Computed values

| Formula | Symmetry | System | Functional | Remark | Result | measured |
|---|---|---|---|---|---|---|
| KNaNb2O6 | Pmm2 | - | HSE06 | - | computed smallest direct gap 3.432 eV | - |
| Ba2CrNbO6 | Fm-3m | +0.8% uniaxial strain along [111] | r2SCAN+rVV10 | not the ground state | electron effective mass 0.61 electron masses | - |
| MoCoSi | F-43m | - | r2SCAN | - | density of states within about 0.2 eV of the Fermi level 1.002 states/eV per atom; mean Fermi velocity 1.982 10⁵ m/s; spin polarisation near the Fermi level 86.21 %; shear modulus (Hill average) 88.57 GPa; Young's modulus (Hill average) 234.2 GPa; largest spin moment on one atom 0.463 μB | - |
| Ta2CoNiSi2 | R-3m | - | PBEsol | - | lowest optical phonon at the zone centre (negative if imaginary) 121.6 cm⁻¹ | - |
| PtPdNiGa | Pmmm | - | PBEsol | - | reflectance at 589 nm 67.04 %; refractive index at 589 nm 3.022; extinction coefficient at 589 nm 4.528; extinction coefficient at 193 nm 1.822 | - |
| FePtPd3Mn3 | Pmm2 | - | r2SCAN | not the ground state | volume 15 Å³ per atom | - |
| potassium tetratitanate (K2Ti4O9) | C2/m | at 4 GPa | HSE06 | - | computed band gap 5.0 eV | K2Ti4O9 (C2/m) at ambient pressure: band gap = 3.54 eV (optical absorption edge) |
| LiAl2IO6 | R3 | - | PET-OMat-S (machine-learned potential) | - | volume 10 Å³ per atom | - |
| Mo3NP | Cmcm | on the lattice of Cr3NP | PBEsol | - | density of states within about 0.2 eV of the Fermi level 0.516 states/eV per atom | - |
| Ti2CoPd3Ge3 | Amm2 | - | PBEsol+DMFT | - | largest lasting moment of a d shell in the paramagnet 0.632 μB; largest instantaneous moment of a d shell 1.647 μB; mass enhancement of the quasiparticles 1.487 | - |
| TaZr3SnO10 | R3m | - | MACE-MPA-0 (machine-learned potential) | - | elastic constant C44 112.3 GPa; Poisson's ratio (Hill average) 0.321; longitudinal speed of sound in a polycrystal 6.331 km/s; transverse speed of sound in a polycrystal 3.252 km/s; elastic Debye temperature 480.1 K | - |
| CoPdZrSi2 | F222 | F222 order | PBEsol | - | volume 14 Å³ per atom | - |
| SrAg2SiO3Se | P1 | - | PBEsol | doubtful: it relaxed to a cell whose proportions differ from the given one's by over 8% | electron effective mass 0.24 electron masses | - |
| Sc3BiO | Pm-3m | - | r2SCAN | - | formation energy -1.4 eV per atom | - |
| Fe2AsI | R3m | - | PBEsol | - | volume 20 Å³ per atom | - |
| Zr3MoC4 | I4/mmm | on the lattice of Ti3MoC4 | HISS | - | computed band gap 0.0 eV | - |
| SrPd2AsP3 | Imm2 | +1.6% biaxial strain in the (010) plane | HSE12s | - | volume 21 Å³ per atom | - |
| Y4P3Bi | Pm-3m | - | vdW-DF2 | - | longitudinal speed of sound in a polycrystal 5.135 km/s; transverse speed of sound in a polycrystal 3.079 km/s; elastic Debye temperature 339.1 K | - |
| Mo3Nb | Cmcm | - | LDA | doubtful | density of states within about 0.2 eV of the Fermi level 0.478 states/eV per atom | - |
| NiGe2F6 | C2/m | - | MS1 | - | largest spin moment on one atom 1.779 μB | - |
| CoNi2Ga | P4/mmm | -3% biaxial strain in the (001) plane, other dimensions held | HSE06 | - | computed band gap 0.0 eV | - |
| ScAg3As2O8 | C2/m | +2.4% biaxial strain in the (100) plane, other dimensions held | v2-sregTM | - | computed band gap 1.2 eV | - |
| SiO2 | P1 | +2% uniaxial strain along [100], other dimensions held | non-SCC DFTB (tight binding) | - | energy relative to the unstrained cell 2.594 meV/atom; uniaxial stress, positive in tension 2.587 GPa | - |
| Pd2AuTe6 | P-31c | - | HISS | doubtful: it includes the strain energy of another functional's geometry | energy relative to the P-31m order with 67% unlike pairs 4.494 meV/atom | - |